First-principles data

K2Li3InTe4 in P42/nnm; r2SCAN meta-GGA; optical dielectric constant calculated with r2SCAN 5.02
Cu₂BaGe₂ in C2/m; r2SCAN meta-GGA; net magnetic moment μ 0.00 μ_B/atom
Cr₂O₅ in C2/c; r²SCAN+U; max. atomic moment 1.74 μ_B; saturation magnetisation μ_0M_s 0.00 T; magnitude of the spin polarisation of the Fermi-level density of states 0.0 %; E(lowest non-FM order) − E(FM) -5 meV per magnetic atom
AgLi₂AsSe₄ in I4̄2m; DFT (PBEsol); cell volume per atom 23.4 Å^3/atom
KAs in P2₁2₁2₁; r²SCAN+rVV10; cell volume per atom 30.5 Å^3/atom; vs experiment: volume = 31.13 Å³/atom (293 K, diffraction)
Pt₈Si₃ in I4/mmm; r2SCAN meta-GGA; net magnetic moment μ 0.00 μ_B/atom
FeZr₂Sc₆ in I4/mmm; DFT (PBEsol); computed electronic band gap 0.00 eV
LiNaSi₂ in C2/c; DFT-LDA; cell volume per atom 20.5 Å^3/atom